1. CdAl2Se4 (space group Fd-3m): HSE theoretical min. direct gap 2.52 eV; vs observed: CdAl2Se4 (I-4): band gap 3.08 eV (13 K, optical energy gap)
2. BaCuAu2Te3 (space group P21/m): r²SCAN theoretical density 7.33 g/cm³, atomization energy per atom 3.32 eV atom⁻¹, total DOS at the Fermi energy 0.088 per eV per atom
3. TlBa2O3F (space group I4mm): r2SCAN+rVV10 theoretical density 7.18 g/cm³, formation energy with respect to competing phases 19 meV per atom, atomization energy per atom 4.79 eV atom⁻¹
4. LiAs4O6Br (space group C2/m): r2SCAN+rVV10 E_form -1.36 eV atom⁻¹
5. Ti3Be2C2N2 (space group R-3m): r²SCAN theoretical density 4.52 g/cm³, formation energy with respect to competing phases 58 meV per atom, atomization energy per atom 6.34 eV atom⁻¹, total DOS at the Fermi energy 0.27 per eV per atom
6. CaCO3 (space group P1): r²SCAN theoretical min. direct gap 5.66 eV
7. NbBe (space group Cmcm): GGA-PBEsol electrical resistivity anisotropy ratio (max/min) 1.78, ρ_ph(300 K) along the most conductive axis 21.94 uOhm cm, resistivity of a square wire of width 8 nm at 300 K 28.1 uOhm cm, Drude relaxation time at 300 K 5.9 fs, Drude plasma frequency ω_p from PBEsol 5.36 eV, electron-phonon resistivity at 77 K in the Ziman approximation 4.25 uOhm cm
8. Sc2Mo3Ge4 (space group Pnma): r2SCAN, for the best-conducting or the mean polarisation (remark: above a zero of ε1 at 0.15 eV that is too damped to count) lowest plasmon energy for the electric field along the most conductive direction or averaged over directions 19.55 eV
9. ordered Sn0.5Ge0.5F2 (space group P21): the Bethe-Salpeter equation (on r2SCAN's bands) total oscillator strength of the first bright excitonic transition 2.87 per nm³, E(S_1) − E(T_1) 989.5 meV, f_osc (first bright exciton, optimal polarization) 8.6 per nm³, E_b^BSE (lowest singlet exciton) 1.048 eV, energy separation from S_1 to the first bright excitonic state 0.000 meV
10. Li10Hf2MoN8 (space group P21): r²SCAN E_form -1.05 eV atom⁻¹
11. Li2SnF6 (space group P-31m): HSE (remark: without LO-TO splitting) top zone-centre optical mode 574 cm⁻¹
12. YReB4 (space group Pbam): r²SCAN theoretical density 8.51 g/cm³, formation energy with respect to competing phases -17 meV per atom, atomization energy per atom 6.71 eV atom⁻¹, total DOS at the Fermi energy 0.26 per eV per atom
13. LuTe (space group P-6m2): r²SCAN V/N 27.6 Å³/atom; vs observed: LuTe (Fm-3m): volume 26.48 Å³/atom (diffraction)
14. RbOs2O8Br (space group P63/mmc): r2SCAN+rVV10 E_form -1.12 eV atom⁻¹
15. CeMgRh2 (space group Fm-3m): a learned potential, quasi-harmonic to first order, on a structure that the potential relaxed and DFT didn't α_L (directional avg., 300 K, ML potential) 11.9 10⁻⁶/K, mean linear thermal expansion coefficient from 300 to 1000 K predicted by a machine-learning potential 12.3 10⁻⁶/K, MLIP-predicted mode-averaged Gruneisen parameter at T = 300 K 1.88, (∂P/∂T)_V at 300 K from a machine-learned interatomic potential 4.15 MPa/K, lattice thermal expansion coefficient (1/a)(da/dT) at 300 K with an ML potential 11.9 10⁻⁶/K, linear thermal expansivity parallel to b at T = 300 K (machine-learned force field) 11.9 10⁻⁶/K
16. marcasite-type OsP2, temperature: 300, grain: 50: Boltzmann equation in PET-MAD, on a structure that the potential relaxed and DFT didn't coherence (tunnelling) conductivity normalised to total κ_L at 300 K (BTE, MLIP force constants) 0.0 %, fraction of the scattering of heat-carrying phonons arising from four-phonon (4ph) processes at 300 K in a Boltzmann transport calculation with a machine learning interatomic potential (MLIP) 2 %, mean free path above which phonons carry half of the heat at 300 K (Boltzmann transport, machine-learned potential) 174.9 nm, direction-averaged κ_L for 50 nm grains at 300 K from the phonon BTE with an MLIP 11.85 W/(m·K)
17. SrTa2S4 (space group Pmm2): r²SCAN E_form -1.56 eV atom⁻¹
18. AgWO3(OH)·H2O (space group P21): r2SCAN+rVV10 net spin moment 0.00 μ_B/atom
19. ScIrSn (space group Pnma): r2SCAN+rVV10 net spin moment 0.00 μ_B/atom
20. NdTaO4 (space group P21/c): GGA-PBEsol V/N 13.1 Å³/atom; vs observed: NdTaO4 (C2/c): volume 13.06 Å³/atom (diffraction)
21. YNi (space group Cmcm): r²SCAN V/N 20.1 Å³/atom; vs observed: YNi (Pnma): volume 20.34 Å³/atom (diffraction)
22. AgSCN (space group C2/c): HSE theoretical VBM–CBM gap 3.46 eV; vs observed: AgSCN (C2/c): band gap 3.4 eV (powder, nanostructure, diffuse reflectance)
23. VSbO4 (space group P21/m): r2SCAN+D4 theoretical density 4.21 g/cm³, formation energy with respect to competing phases 35 meV per atom; vs observed: VSbO4 (P42/mnm): density 5980 kg/m³
24. ordered Na0.25Li0.75H (space group Cmmm), temperature: 600, bands: hse06, doping: 20: Boltzmann transport at a constant relaxation time (r2SCAN's bands fitted to HSE06's, with spin-orbit coupling) constant-relaxation-time thermoelectric power for 10²⁰ electrons/cm³ at 600 K -209 μV K⁻¹, conductivity effective mass at an electron concentration of 10²⁰ cm⁻³ and 600 K 0.50 m0, Fermi surface complexity factor at 600 K for an electron concentration of 10²⁰ cm⁻³ 3.3, maximum n-type power factor at 600 K (τ = 10 fs) 33.7 μW/(cm K²), n-type PF_max (best axis, 600 K, τ = 10 fs) 34.5 μW/(cm K²), n-type power factor anisotropy at 600 K (best-axis peak over worst-axis value at the same doping) 1.1
25. Cu2ZrCl6 (space group C2): r2SCAN+rVV10 theoretical density 3.54 g/cm³, formation energy with respect to competing phases 8 meV per atom, atomization energy per atom 3.93 eV atom⁻¹
26. Ga2SnSiS6 (space group P1): GGA-PBEsol maximum longitudinal piezoelectric modulus e_max 1.24 C/m², maximum thickness-extensional electromechanical coupling coefficient k_t² 31.8 %
27. Tl2CaHfS4 (space group C2/c): r2SCAN+rVV10 DOS effective mass of electrons m_de 1.08 m0, electron effective mass in the lightest direction 0.82 m0, maximum directional electron effective mass 1.15 m0, energy separation to the next conduction band at the CBM 0.19 eV, density of states effective mass of holes m_dh 0.39 m0, lowest hole effective mass in any crystal direction 0.18 m0
28. Na2ZnSnSe4 (space group I-4): r2SCAN+rVV10 net spin moment 0.00 μ_B/atom
29. Mn2Pd4BiSb (space group R-3m): GGA-PBE maximum on-site magnetic moment 4.05 μ_B, μ_0M_s 0.72 T, magnitude of the spin polarisation of the Fermi-level density of states 13 %, energy by which FM order is favored over the best competing order 21 meV per magnetic atom
30. Y3CdO (space group Pm-3m): r²SCAN electrical resistivity at 300 K 26.1 uOhm cm
31. Cs3NbF8 (space group I-42m): r2SCAN, for one domain at 0 K unsigned longitudinal piezoelectric modulus d in the c direction 0.0 pC/N
32. Na2AuP (space group Cmcm): optB86b-vdW theoretical density 5.31 g/cm³, formation energy with respect to competing phases -81 meV per atom